Q: What does B3LYP give for monoclinic Y₂Sc₂AlIn₃N₈ [#3] (uniaxial [001] strain of +1.5%, laterally clamped)?
A: The computed minimum direct band gap is 2.407 eV.

Task: estimate the GGA-PBEsol result for rhombohedral calcium zinc platinum oxide (CaZnPt₃O₈) [#160].
Answer: computed minimum direct band gap 1.360 eV

Q: What does HSE give for tetragonal lead titanium tin oxide (Pb₃Ti₂SnO₉) [#99] (biaxially strained by +1.5% in the (001) plane)?
A: The computed minimum direct band gap is 3.131 eV.

Task: estimate the rev-vdW-DF2 result for tetragonal tin magnesium oxide (Sn₂MgO₃) [#129] (biaxially strained by -1.5% in the (001) plane).
Answer: computed minimum direct band gap 1.358 eV

Q: What does HSE give for trigonal indium gallium phosphide (In₂GaP₃) [#156]?
A: The computed minimum direct band gap is 1.065 eV.

Task: estimate the HSE06@PBE result for trigonal tin platinum sulfide (SnPtS₄) [#164].
Answer: computed minimum direct band gap 2.054 eV

Q: What does SCAN give for monoclinic Mg₄HfSiO₈ [#12] (-1% uniaxial deformation along [010])?
A: The computed minimum direct band gap is 4.086 eV.

In experiments on unstrained PbBr2 (Pnma), the optical gap is 3.93 eV (8 K, two-photon excitation spectroscopy).
Task: estimate the GGA-PBE result for tetragonal lead bromide (PbBr₂) [#136] (biaxially strained by -0.5% in the (001) plane).
Answer: computed minimum direct band gap 2.662 eV

Experiment gives AlAs (zincblende, F-43m) a smallest direct gap of 2.95 eV (300 K).
Q: What does GGA-PBEsol give for WZ AlAs?
A: The computed minimum direct band gap is 1.705 eV.

Q: What does GGA-PBEsol give for cubic CsPbF₃ (+1% uniaxial deformation along [001])?
A: The computed minimum direct band gap is 2.503 eV.

Experimentally, unstrained Si3N4 (Fd-3m) has a band gap of 4.85 eV (powder, soft X-ray emission and absorption).
Task: estimate the HSE06@PBE result for willemite-II Si₃N₄ [#220] (uniaxial [001] strain of +3%, laterally clamped).
Answer: computed minimum direct band gap 5.583 eV

Q: What does HSE give for cubic KSrLaTeO₆ [#216] (in the unit cell of AgSrLaTeO₆)?
A: The computed minimum direct band gap is 4.897 eV.